Simulation summary

[DFT (LDA)] A15 V3Ir [Pm-3n]: longitudinal velocity of sound = 6.38 km/s, S-wave velocity V_S = 3.45 km/s, Debye characteristic temperature = 487 K [lab value: Debye temperature 460 K (calorimetric, specific heat)]
[BLYP] fluorite cadmium fluoride [Fm-3m]: longitudinal velocity of sound = 4.55 km/s, S-wave velocity V_S = 2.06 km/s, Debye characteristic temperature = 275 K [lab value: longitudinal speed of sound 4.838 km/s (fluorite, 295 K, Hill average of single-crystal constants, ultrasonic pulse), transverse speed of sound 2.26 km/s (fluorite, 295 K, Hill average of single-crystal constants, ultrasonic pulse), Debye temperature 337 K (fluorite, from elastic constants)]
[DFT (LDA)] LaTe3 [Cmcm]: longitudinal velocity of sound = 3.26 km/s, S-wave velocity V_S = 1.84 km/s, Debye characteristic temperature = 184 K [lab value: Debye temperature 180 K (from the low-temperature heat capacity, on a single crystal)]
[RPBE] Th3P4-type La3Te4: longitudinal velocity of sound = 3.29 km/s, S-wave velocity V_S = 1.69 km/s, Debye characteristic temperature = 175 K [lab value: Debye temperature 205 K (calorimetric, low-temperature heat capacity)]